DFT results

PtFeNi2 (Pmmm) by GGA-PBEsol (remark: not the ground state) -> enthalpy of formation -0.03 eV per atom
InN (F-43m) by LDA -> isotropic shear modulus μ (Hill approximation) 56.03 GPa, VRH Young's modulus 149.2 GPa, elastic constant C$_{11}$ 186.9 GPa, elastic constant C$_{12}$ 127.6 GPa, elastic constant C$_{44}$ 85.70 GPa, ν$_{VRH}$ 0.331
LiIn$_{2}$H$_{6}$ (P321) by GGA-PBEsol -> enthalpy of formation 0.16 eV per atom
Tl$_{4}$V$_{2}$O$_{7}$ (P$\bar{3}$m1), uniaxial [1$\bar{1}$00] strain of -1% by PET-MAD-S 1.6 (machine-learned potential) -> ΔE vs. the undeformed cell 0.160 meV atom⁻¹, σ (uniaxial, tension positive) -0.312 GPa
RbZn$_{2}$BO$_{3}$F$_{2}$ (R32) by GGA-PBE -> hole eff. mass (directional harmonic avg.) 2.030 m₀
ordered In$_{0.6}$Al$_{0.4}$As (Imm2) by MACE-MPA-0 (machine-learned potential) -> θ$_{D}$ from elastic constants 256.7 K
CrCdTe$_{2}$ (R3m) by BLYP -> enthalpy of formation -0.26 eV per atom
Ru2Co2Zn2SiGe (P-4m2), +2.25% shear strain between [100] and [001] by GGA-PBEsol -> ⟨d$_{NN}$⟩ 2.462 Å, shortest Co nearest-neighbour distance 2.439 Å, largest Co–ligand distance in the first coordination shell 2.950 Å
HfSnO$_{4}$ (Pm) by GGA-PBE (remark: doubtful: it includes the strain energy of another functional's geometry) -> E − E(P21/m order, 40% unlike pairs) 8.650 meV atom⁻¹
cubic BaPbO$_{3}$ by r²SCAN (remark: doubtful) -> mean density of states in a window of roughly ±0.2 eV centred on E$_{F}$ 0.100 states/eV per atom
Cu3Au-type Mg$_{3}$In by GGA-PBE -> cell parameter a 4.501 Å, crystal density 3.419 g/cm^3, ⟨d$_{NN}$⟩ 3.183 Å
OsIrSe4 (P2/m), at 1 GPa by rVV10 -> largest Os–ligand distance in the first coordination shell 2.535 Å, ΔV/V -1.710 %
NbWTe4 (P-6m2), +3.6% uniaxial strain along [1-100], other dimensions held by rev-vdW-DF2 -> ⟨d$_{NN}$⟩ 2.777 Å, shortest Nb nearest-neighbour distance 2.799 Å, largest Nb–ligand distance in the first coordination shell 2.820 Å
Ge$_{2}$SiC$_{2}$ (R3m) by GGA-PBEsol -> cell volume per atom 13.1 Å³/atom
In$_{3}$ScO$_{6}$ (R3), -2.25% (0001) biaxial strain by WC -> theoretical VBM–CBM gap 2.23 eV
GeGa2Sb2Te7 (P3m1) by GGA-PBE -> mean density of states in a window of roughly ±0.4 eV centred on E$_{F}$ 0.350 states/eV per atom
NaNO$_{2}$ (Imm2) by MACE-MPA-0 (machine-learned potential) -> enthalpy of formation -1.03 eV per atom; vs measured: formation enthalpy -358.65 kJ/mol (298 K)
Pb$_{3}$Sn$_{2}$TiO$_{9}$ (Pm) by HSE03 -> theoretical VBM–CBM gap 2.85 eV
TaMo$_{2}$N$_{3}$ (P$\bar{3}$m1), (10$\bar{1}$0)-plane biaxial strain: +1.5%, cell clamped out of plane by GGA-PBE -> mean density of states in a window of roughly ±0.4 eV centred on E$_{F}$ 0.431 states/eV per atom
ordered SnS$_{1.75}$Se$_{0.25}$ (P3m1) by PET-MAD-S 1.6+D3(BJ) (machine-learned potential) -> cell volume per atom 23.3 Å³/atom
AlB2-type HfB$_{2}$, at a pressure of 16 GPa by GGA-PBEsol (remark: without LO-TO splitting) -> highest-frequency Γ mode without LO–TO splitting 883 1/cm
CdZn3Se4 (P3m1) by HSE06@PBE -> theoretical smallest direct gap 1.831 eV; vs measured: CdZn3Se4 (alloy, F-43m): band gap 2.46 eV (film, 15 K, photoluminescence)
TiNbO4 (Cmmm) by LDA (remark: doubtful: it includes the strain energy of another functional's geometry) -> energy relative to the I41/a phase -85.37 meV atom⁻¹
B2 RbCl by GGA-PBE -> cell volume per atom 32.0 Å³/atom; vs measured: RbCl (Fm-3m): volume 35.63 Å³/atom (diffraction)